DFT results

Task: estimate the DFT-r2SCAN result for hexagonal KAs₄O₆Br [P6/mmm] (remark: without LO-TO splitting).
Answer: top optical phonon 813 cm⁻¹

Q: What does PET-OMat-S (machine-learned potential) give for Ba2IrNiO6 [Fm-3m] (remark: without LO-TO splitting)?
A: The top optical phonon is 698 cm⁻¹.

Q: What does DFT-PBEsol give for tetragonal Sc₂Te [I4/mmm] (ε_biax = +3% in the (001) plane, all other strains zero) (remark: without LO-TO splitting)?
A: The top optical phonon is 268 cm⁻¹.

Task: estimate the DFT-PBEsol result for tetragonal Cu₄TiTe₄ [I4̄2m] (remark: without LO-TO splitting).
Answer: top optical phonon 282 cm⁻¹

Q: What does PET-OMat-S (machine-learned potential) give for rhombohedral Ag₃VS₃Se [R3m] (remark: without LO-TO splitting)?
A: The top optical phonon is 399 cm⁻¹.

Task: estimate the DFT-PBEsol result for monoclinic MgPb₂SnS₄ [P2/m] (-1.2% [100] uniaxial strain) (remark: without LO-TO splitting).
Answer: top optical phonon 243 cm⁻¹

Task: estimate the PET-MAD-S 1.6 (machine-learned potential) result for Ge3Si2C [I-4m2] (remark: without LO-TO splitting).
Answer: top optical phonon 547 cm⁻¹

Task: estimate the rev-vdW-DF2 result for tetragonal CaCo₂Ge₂ [I4/mmm] (remark: without LO-TO splitting).
Answer: top optical phonon 301 cm⁻¹

Task: estimate the EAM (force field) result for tetragonal AlPdAu₆ [I4/mmm] (remark: without LO-TO splitting).
Answer: top optical phonon 231 cm⁻¹

Task: estimate the DFT-PBEsol result for tetragonal ZrPtNiZn [I4̄m2] (remark: without LO-TO splitting).
Answer: top optical phonon 206 cm⁻¹

Q: What does PET-OMat-S (machine-learned potential) give for tetragonal AgIn₂AsSe₂ [I4̄m2] (remark: without LO-TO splitting)?
A: The top optical phonon is 207 cm⁻¹.

When unstrained Cu2ZnSnS4 (I-4) is measured, the highest zone-centre phonon is 352 cm⁻¹ (single crystal, polarised Raman scattering).
Task: estimate the SevenNet-l3i5 (machine-learned potential) result for Cu2ZnSnS4 [I-4] (+1% uniaxial strain along [001]) (remark: without LO-TO splitting).
Answer: top optical phonon 315 cm⁻¹